{"compound": "Ti2Nb5Mo", "space_group": "I4/mmm", "method": "PET-OMat-S (machine-learned potential)", "heat of formation [eV per atom]": 0.01}
{"compound": "InLu3O6", "space_group": "#148", "method": "MACE-MPA-0 (machine-learned potential)", "heat of formation [eV per atom]": -3.31}
{"compound": "AgPb2ClBr4", "space_group": "C2/m", "method": "MS1", "remark": "doubtful: it includes the strain energy of another functional's geometry", "heat of formation [eV per atom]": -0.79}
{"compound": "Cr2Rh3", "space_group": "#139", "method": "HSE06 hybrid DFT", "remark": "doubtful: it includes the strain energy of another functional's geometry", "heat of formation [eV per atom]": 0.38}
{"compound": "HfSe8Ti2Zr", "space_group": "#12", "system": "two-dimensional crystal, 1 layer", "method": "rVV10", "heat of formation [eV per atom]": -1.07}
{"compound": "Cs4IrS4", "space_group": "#12", "method": "SevenNet-0 (machine-learned potential)", "remark": "not the ground state; doubtful: it relaxed to a cell whose proportions differ from the given one's by over 8%", "heat of formation [eV per atom]": -0.83}
{"compound": "Hf3TiS2Se6", "space_group": "C2/m", "method": "DFT-LDA", "remark": "doubtful: it includes the strain energy of another functional's geometry", "heat of formation [eV per atom]": -1.41}
{"compound": "Co3Pt4W2", "space_group": "#12", "method": "DFT-LDA", "remark": "doubtful: it includes the strain energy of another functional's geometry", "heat of formation [eV per atom]": -0.21}
{"compound": "CoPt3", "space_group": "Pmmm", "method": "GGA-PBEsol", "heat of formation [eV per atom]": -0.03}
{"compound": "Cu4InSb", "space_group": "F-43m", "method": "DFT-LDA", "remark": "doubtful: it includes the strain energy of another functional's geometry", "heat of formation [eV per atom]": 0.09}
{"compound": "dibarium silicate", "space_group": "#11", "experiment": "Ba2SiO4 (Pnma): formation enthalpy = -2297 kJ/mol, or -3.401 eV/atom (298 K, calorimetry)", "method": "r2SCAN meta-GGA", "heat of formation [eV per atom]": -3.19}
{"compound": "Hf4Mn7RuTa4", "space_group": "#215", "method": "r2SCAN meta-GGA", "heat of formation [eV per atom]": -0.14}